Simulation summary

formula, symmetry, system, theory, remark, result, experimental value
FeSi2, P4/mmm, +1% uniaxial strain along [001], HSE06, -, DOS near EF (about ±0.2 eV) 0.307 states/eV per atom; Fermi velocity averaged over the Fermi surface 3.051 10⁵ m/s; energy difference ΔE with respect to the unstrained lattice 1.699 meV/atom; applied uniaxial stress (σ > 0 for tension) 4.749 GPa, -
CoPt₃Ni₄, P4/mmm, -, MACE-MPA-0 (machine-learned potential), -, C44 112.8 GPa; isotropic Poisson ratio (VRH) 0.325; longitudinal wave velocity of the polycrystalline aggregate 4.878 km s⁻¹; vt (polycrystal) 2.481 km s⁻¹; θD from the mean sound velocity 352.6 K, -
AuGaS₂, R3̄m, -, PBEsol, without LO-TO splitting, top zone-centre optical mode 442 1/cm, -
SnSSe, I2₁2₁2₁, using the GeSSe cell parameters, HSE06, -, calculated bandgap 2.50 eV, "SnSSe (alloy, P-3m1): band gap = 1.59 eV (nanostructure, diffuse reflectance)"
Ag₆As₂O₆SeS, R3, -, r2SCAN, -, unit-cell parameter a 8.808 Å; c-axis lattice parameter 12.51 Å; density 5.949 g/cc; mean NN distance 1.927 Å, -
FeAu2Cu, P4/mmm, -, r2SCAN, -, total magnetic moment per atom 0.80 μB per atom, -
AgBiOTe, P4/nmm, -, PBEsol, -, formation enthalpy -0.60 eV atom⁻¹, -
Na₄ZnAsP, R3m, -, SCAN, -, hole effective mass (harmonic mean over directions) 0.809 m_0, -